r2SCAN gives Y2Au3Al5 (space group Cmc21) a density of 7.93 g/cm³, an energy above competing phases of 18 meV/atom, a cohesive energy of 4.37 eV/atom and a states at Fermi level of 0.29 per eV per atom. r2SCAN predicts that delafossite CuCoO2 (space group R-3m) has a volume of 9.8 Å³ per atom. In experiments on it, the volume is 10.05 Å³/atom (diffraction). Boltzmann equation in r²SCAN gives Si13As9 (space group P2/m) (temperature: 300) a mean lattice thermal conductivity at 300 K by the Boltzmann equation in r2SCAN of 23.24 W/(m K), a lattice thermal conductivity in r2SCAN at 300 K in the worst direction of 1.87 W/(m K), a ratio of the lattice thermal conductivity in r2SCAN at 300 K in the best direction to that in the worst of 25.5, a mean width of the phonons, as a share of their frequency, in r2SCAN at 300 K of 0.3 % and a share of the lattice thermal conductivity that is tunnelling between modes at 300 K by the Boltzmann equation in r2SCAN of 1.00 %. r²SCAN+rVV10 predicts that CuHg2GaTe4 (space group P-42m) has a formation energy of -0.23 eV per atom. r²SCAN, from the Fermi surface predicts that trigonal IrTe2 has a mean plasma frequency in r2SCAN of 5.02 eV. In experiments on IrTe2 (P-3m1), the plasma energy is 4.84 eV (roughly, in the basal plane, at 300 K, by optical reflectance, on a single crystal). r2SCAN predicts that bixbyite-type Zr2ON2 (space group Ibca) has a formation energy of -2.39 eV per atom. r2SCAN gives Ti5B4C3 (space group P-3m1) a volume of 9.3 Å³ per atom. r2SCAN gives ScGaO3 (space group C2/m) a shear modulus of 71 GPa and a Young's modulus of 185 GPa. r²SCAN+rVV10 gives Cs5SnAs2P (space group Pnma) a lattice thermal conductivity in its best direction at 300 K by the Boltzmann equation in r2SCAN of 0.31 W/(m K). r²SCAN+rVV10 predicts that K2Pr3CuIn2SeS6 (space group P3m1) has a formation energy of -1.55 eV per atom. r2SCAN predicts that Y2CoAl8 (space group P4/mmm) has a formation energy of -0.44 eV per atom. r²SCAN+rVV10 predicts that LiPtIn2 (space group Fm-3m) has a shear modulus of 35 GPa and a Young's modulus of 96 GPa. HSE06 gives MgGe(BO3)2 (space group R-3) a volume of 8.7 Å³ per atom. r2SCAN predicts that BaNiO3 (space group P63cm) (temperature: 300) has a lattice thermal conductivity along c at 300 K by the Boltzmann equation in r2SCAN of 38.74 W/(m K). r2SCAN predicts that pyrite-type PdAs2 has a volume of 18.3 Å³ per atom. In experiments on PdAs2 (Pa-3), the volume is 17.81 Å³/atom (diffraction). the bands' velocities (r²SCAN, with PBEsol's spin-orbit correction) gives LuTe3 (space group Cmcm) (spin-orbit: if heavy) a plasma energy in r2SCAN, with any correction for spin-orbit coupling of 5.84 eV. AMSET without the carriers' screening of phonons (r²SCAN's bands fitted to HSE06's, with spin-orbit coupling) predicts that Ag2PdO2 (space group Immm) (temperature: 300, bands: hse06, carriers: electrons, doping: 19) has a Seebeck coefficient with 10¹⁹ electrons per cm³ at 300 K by AMSET of -233 μV/K, a peak power factor with electrons at 300 K by AMSET of 3.2 μW/(cm K²), a peak power factor with electrons at 300 K by AMSET along the best axis of 4.5 μW/(cm K²), a ratio of the best axis's peak power factor with electrons at 300 K by AMSET to the worst axis's at that doping of 1.9 and a peak figure of merit with electrons at 300 K for an assumed lattice of 0.09. r²SCAN+rVV10 gives HfOS (space group R3m) a density of 8.02 g/cm³, an energy above competing phases of 140 meV/atom and a cohesive energy of 6.92 eV/atom. r2SCAN gives MgAl3B8 (space group P6/mmm) (non-spin-polarized) a density of 3.10 g/cm³, a cohesive energy of 5.28 eV/atom and a states at Fermi level of 0.085 per eV per atom. HSE06 predicts that Mo3Te2Se4 (space group C2/c) has a theoretical band gap of 1.33 eV. r²SCAN+rVV10 predicts that NF3 (space group P63mc) has an energy above competing phases of -488 meV/atom. r²SCAN+rVV10 predicts that the (101) surface of Cs2CdGeSe4 (space group Pca21) has a surface energy of 0.38 J/m². r2SCAN gives Tc4C(10-17) (space group R-3m) a work function of 4.76 eV. Boltzmann equation in PET-MAD, on a structure that the potential relaxed and DFT didn't gives Ca3Mg2P2S2 (space group R-3m) (temperature: 300, grain: 20) a mean lattice thermal conductivity at 300 K by the Boltzmann equation in a learned potential of 7.38 W/(m K), a lattice thermal conductivity in its best direction at 300 K by the Boltzmann equation in a learned potential of 7.97 W/(m K), a lattice thermal conductivity in its worst direction at 300 K by the Boltzmann equation in a learned potential of 6.20 W/(m K), a ratio of the best direction's lattice thermal conductivity to the worst's at 300 K by the Boltzmann equation in a learned potential of 1.29, a mean lattice thermal conductivity with one isotope of each element at 300 K by the Boltzmann equation in a learned potential of 7.58 W/(m K) and a mean width of the phonons, as a share of their frequency, at 300 K by the Boltzmann equation in a learned potential of 1.08 %. strained cells' stresses (r²SCAN+rVV10) predicts that ZrI2 (space group R-3m) (temperature: 600, bands: hse06, carriers: electrons, doping: 19) has a longitudinal modulus, as AMSET was given it of 55 GPa. r²SCAN+rVV10 gives Cs6Ta5ReOCl4F30 (space group P1) a shear modulus of 5 GPa and a Young's modulus of 14 GPa. phonons at Γ and the response to a field (r²SCAN+rVV10) gives LiGa6Si (space group Imm2) a static permittivity, as AMSET was given it of 21.6 and a polar phonon's effective energy of 18 meV. isotropic Eliashberg theory in r²SCAN gives LiSc2O3 (space group P-3m1) (spin-orbit: if heavy) a superconducting temperature by isotropic Eliashberg theory of 18.6 K. r²SCAN+U gives W3O5NH (space group P31m) a density of 9.20 g/cm³ and an energy above competing phases of 93 meV/atom. r²SCAN+rVV10 gives TiP2O7 (space group P21/c) a shear modulus of 47 GPa and a Young's modulus of 97 GPa. r2SCAN predicts that SrSc2O4(130) (space group Cmcm) has an ionization potential of 4.66 eV. r²SCAN+rVV10 predicts that In4Ge4Si4AsP3 (space group P21) has a shear modulus of 45 GPa and a Young's modulus of 112 GPa.